Cl4N2PSb in Cm, no. 8
functional: PET-OMat-S+D3(BJ) (machine-learned potential)
Voigt–Reuss–Hill shear modulus: 6.21 GPa
Hill-averaged Young's modulus: 15.07 GPa
Poisson's ratio νH in the Hill approximation: 0.214

cuprite cuprous oxide
functional: RPBE
Voigt–Reuss–Hill shear modulus: 9.11 GPa
Hill-averaged Young's modulus: 26.55 GPa
C11: 115.9 GPa
C12: 98.52 GPa
C44: 9.40 GPa
experiment: shear modulus = 10.35 GPa (cuprite), Young's modulus = 30.12 GPa, C11 = 121 GPa (cuprite, simple cubic, quoted earlier experiment), C12 = 100.3 GPa (pulse-echo), C44 = 10.9 GPa (cubic)

Co6Nb3NiW3 in Cm, no. 8
functional: PET-OMat-S (machine-learned potential)
Voigt–Reuss–Hill shear modulus: 106.0 GPa
Hill-averaged Young's modulus: 274.6 GPa
Poisson's ratio νH in the Hill approximation: 0.296
longitudinal wave speed cL in a polycrystal: 5.529 km s⁻¹
shear sound speed (polycrystalline): 2.978 km s⁻¹
elastic Debye temperature θD: 417.9 K

titanium in Fm-3m, no. 225
functional: GFN1-xTB (tight binding)
Voigt–Reuss–Hill shear modulus: 60.69 GPa
Hill-averaged Young's modulus: 160.7 GPa
total energy relative to the hexagonal close-packed (A3) phase: -11.40 meV per atom
Poisson's ratio νH in the Hill approximation: 0.324
longitudinal wave speed cL in a polycrystal: 7.332 km s⁻¹
shear sound speed (polycrystalline): 3.745 km s⁻¹
experiment: Ti (P63/mmc): shear modulus = 44.8 GPa (99.0% Ti), transverse speed of sound = 3.12 km/s (at room temperature); Ti (hcp, P63/mmc): Young's modulus = 120 GPa, Poisson's ratio = 0.34, longitudinal speed of sound = 6260 m/s

KHgSb in P63/mmc
functional: PBE+D3(BJ)
remark: doubtful: it relaxed to a cell whose proportions differ from the given one's by over 8%
Voigt–Reuss–Hill shear modulus: 19.99 GPa
Hill-averaged Young's modulus: 49.02 GPa
C11: 94.17 GPa
C12: 37.27 GPa
C13: 15.97 GPa
C33: 21.43 GPa

GdYSi4 in I-4m2
functional: MACE-MPA-0 (machine-learned potential)
Voigt–Reuss–Hill shear modulus: 36.18 GPa
Hill-averaged Young's modulus: 95.62 GPa
C11: 109.4 GPa
C12: 72.60 GPa
C13: 74.02 GPa
C33: 152.8 GPa

TiSiO4 in F-43m, on the lattice of SnSiO4
functional: rigid-ion Morse (force field)
Voigt–Reuss–Hill shear modulus: 37.29 GPa
Hill-averaged Young's modulus: 93.44 GPa
C11: 94.20 GPa
C12: 47.44 GPa
C44: 51.00 GPa
Poisson's ratio νH in the Hill approximation: 0.253

AuCs2F6Pt in Fm-3m, no. 225
functional: CHGNet 0.3.0 (machine-learned potential)
Voigt–Reuss–Hill shear modulus: 1.98 GPa
Hill-averaged Young's modulus: 5.85 GPa
C11: 41.69 GPa
C12: 40.97 GPa
C44: 5.01 GPa
Poisson's ratio νH in the Hill approximation: 0.476

SnGe4Si in P3m1
functional: MACE-MPA-0 (machine-learned potential)
Voigt–Reuss–Hill shear modulus: 32.05 GPa
Hill-averaged Young's modulus: 82.99 GPa
C11: 113.0 GPa
C12: 44.58 GPa
C13: 41.46 GPa
C33: 125.4 GPa

GeSSeSn in P4/mmm, no. 123
functional: PBE
Voigt–Reuss–Hill shear modulus: 32.45 GPa
Hill-averaged Young's modulus: 81.33 GPa
C11: 93.13 GPa
C12: 56.49 GPa
C13: 12.78 GPa
C33: 144.1 GPa

face-centered cubic platinum
functional: EAM (force field)
Voigt–Reuss–Hill shear modulus: 62.15 GPa
Hill-averaged Young's modulus: 173.6 GPa
C11: 341.9 GPa
C12: 250.1 GPa
C44: 76.12 GPa
experiment: shear modulus = 62.2 GPa, Young's modulus = 167 GPa (293 K), C11 = 347 GPa (cubic, single crystal, 298 K), C12 = 245.8 GPa (single crystal, 300 K, inelastic X-ray scattering), C44 = 76.5 GPa (single crystal, 300 K)

Sn3P4 in P63/m
functional: PET-OMat-S (machine-learned potential)
Voigt–Reuss–Hill shear modulus: 14.04 GPa
Hill-averaged Young's modulus: 37.27 GPa
C11: 54.28 GPa
C12: 33.04 GPa
C13: 21.67 GPa
C33: 62.29 GPa

MgGeN2 in R3m
functional: BLYP
Voigt–Reuss–Hill shear modulus: 61.27 GPa
Hill-averaged Young's modulus: 154.6 GPa
C11: 200.6 GPa
C12: 73.38 GPa
C13: 40.75 GPa
C33: 263.9 GPa

TaNbWC3 in P-62m
functional: PET-OMat-S (machine-learned potential)
Voigt–Reuss–Hill shear modulus: 136.2 GPa
Hill-averaged Young's modulus: 352.1 GPa
highest zone-center phonon frequency of the computed cell: 768.9 cm^-1
relative energy vs. P-6 ordering: -1.774 meV per atom

AlCs2I6Li in P4/mmm, no. 123
functional: PET-OMAD-S (machine-learned potential)
Voigt–Reuss–Hill shear modulus: 3.73 GPa
Hill-averaged Young's modulus: 10.28 GPa
C11: 32.56 GPa
C12: 9.66 GPa
C13: 6.99 GPa
C33: 19.35 GPa

indium monotelluride in P63/mmc, no. 194
functional: PBE+D4+SOC
Voigt–Reuss–Hill shear modulus: 13.25 GPa
Hill-averaged Young's modulus: 33.54 GPa
C11: 50.37 GPa
C12: 16.66 GPa
C13: 11.51 GPa
C33: 37.80 GPa

Sn6SSe3Te2 in C2/m
functional: PET-MAD-S 1.6 (machine-learned potential)
Voigt–Reuss–Hill shear modulus: 22.14 GPa
Hill-averaged Young's modulus: 56.96 GPa
Poisson's ratio νH in the Hill approximation: 0.286
longitudinal wave speed cL in a polycrystal: 3.521 km s⁻¹
shear sound speed (polycrystalline): 1.927 km s⁻¹
elastic Debye temperature θD: 209.0 K

Co2RuSi6 in P-3m1, no. 164
functional: PET-OMat-S (machine-learned potential)
Voigt–Reuss–Hill shear modulus: 52.93 GPa
Hill-averaged Young's modulus: 142.4 GPa
C11: 211.9 GPa
C12: 103.6 GPa
C13: 131.5 GPa
C33: 228.6 GPa

Fe2Mn3Pt3 in P-4m2, no. 115
functional: PET-OMat-S (machine-learned potential)
remark: not the ground state
Voigt–Reuss–Hill shear modulus: 70.30 GPa
Hill-averaged Young's modulus: 169.7 GPa
C11: 165.2 GPa
C12: 115.2 GPa
C13: 44.80 GPa
C33: 148.6 GPa

BaPd2 in Fd-3m, no. 227, at the lattice parameters of CaPd2
functional: PET-OMat-S (machine-learned potential)
Voigt–Reuss–Hill shear modulus: 48.57 GPa
Hill-averaged Young's modulus: 131.2 GPa
C11: 196.5 GPa
C12: 121.3 GPa
C44: 57.67 GPa
Poisson's ratio νH in the Hill approximation: 0.351

As2Bi2GaIn3 in P-4m2, no. 115
functional: PBE
remark: doubtful
Voigt–Reuss–Hill shear modulus: 14.41 GPa
Hill-averaged Young's modulus: 38.54 GPa
C11: 54.23 GPa
C12: 34.36 GPa
C13: 30.26 GPa
C33: 57.34 GPa

CdMg3S2Se2 in P3m1
functional: PET-OMAD-S (machine-learned potential)
Voigt–Reuss–Hill shear modulus: 14.23 GPa
Hill-averaged Young's modulus: 39.09 GPa
C11: 71.85 GPa
C12: 45.25 GPa
C13: 37.60 GPa
C33: 79.74 GPa

Co2NiRu2 in R3m, no. 160
functional: SevenNet-l3i5 (machine-learned potential)
Voigt–Reuss–Hill shear modulus: 76.73 GPa
Hill-averaged Young's modulus: 199.1 GPa
C11: 317.5 GPa
C12: 139.8 GPa
C13: 64.50 GPa
C33: 311.3 GPa

Al2O3 in Pbcn
functional: MACE-MPA-0 (machine-learned potential)
Voigt–Reuss–Hill shear modulus: 147.9 GPa
Hill-averaged Young's modulus: 367.1 GPa
experiment: Al2O3 (phase not stated): shear modulus = 155 GPa (ceramic, 99.9% purity), Young's modulus = 390 GPa (filament)

ordered Ta0.75Nb0.25Al in I4/mmm, no. 139
functional: SevenNet-l3i5 (machine-learned potential)
Voigt–Reuss–Hill shear modulus: 29.55 GPa
Hill-averaged Young's modulus: 83.56 GPa
C11: 187.1 GPa
C12: 164.5 GPa
C13: 136.0 GPa
C33: 210.9 GPa

NPTi2 in P4/mmm, no. 123
functional: PET-OMat-S (machine-learned potential)
Voigt–Reuss–Hill shear modulus: 92.51 GPa
Hill-averaged Young's modulus: 237.3 GPa
C11: 302.2 GPa
C12: 151.3 GPa
C13: 88.11 GPa
C33: 376.4 GPa

ordered Ta0.8Nb0.2C in P-6m2, no. 187, at the lattice parameters of Ta4NbN5
functional: PET-MAD-S 1.6 (machine-learned potential)
Voigt–Reuss–Hill shear modulus: 129.8 GPa
Hill-averaged Young's modulus: 337.9 GPa
C11: 475.4 GPa
C12: 143.3 GPa
C13: 189.1 GPa
C33: 586.7 GPa

Ba3S2Se in P-6m2, no. 187
functional: PET-MAD-S 1.6 (machine-learned potential)
Voigt–Reuss–Hill shear modulus: 22.27 GPa
Hill-averaged Young's modulus: 56.68 GPa
C11: 66.72 GPa
C12: 27.38 GPa
C13: 26.39 GPa
C33: 81.61 GPa

Al2As3In4Sb3 in P3m1, no. 156
functional: PBEsol
remark: doubtful
Voigt–Reuss–Hill shear modulus: 18.56 GPa
Hill-averaged Young's modulus: 49.78 GPa
C11: 76.58 GPa
C12: 49.98 GPa
C13: 29.63 GPa
C33: 97.75 GPa

Al6Co2Ni in P-3m1, no. 164
functional: SevenNet-0 (machine-learned potential)
Voigt–Reuss–Hill shear modulus: 43.06 GPa
Hill-averaged Young's modulus: 116.5 GPa
C11: 189.8 GPa
C12: 103.2 GPa
C13: 105.6 GPa
C33: 182.8 GPa

N8Si3Zr3 in Pm, no. 6
functional: PET-MAD-S 1.6 (machine-learned potential)
Voigt–Reuss–Hill shear modulus: 33.28 GPa
Hill-averaged Young's modulus: 93.95 GPa
Poisson's ratio νH in the Hill approximation: 0.412
longitudinal wave speed cL in a polycrystal: 7.363 km s⁻¹
shear sound speed (polycrystalline): 2.853 km s⁻¹
elastic Debye temperature θD: 403.1 K

Au2C3I in R-3m, no. 166
functional: SevenNet-l3i5 (machine-learned potential)
Voigt–Reuss–Hill shear modulus: 34.61 GPa
Hill-averaged Young's modulus: 94.62 GPa
C11: 178.4 GPa
C12: 90.19 GPa
C13: 100.6 GPa
C33: 135.8 GPa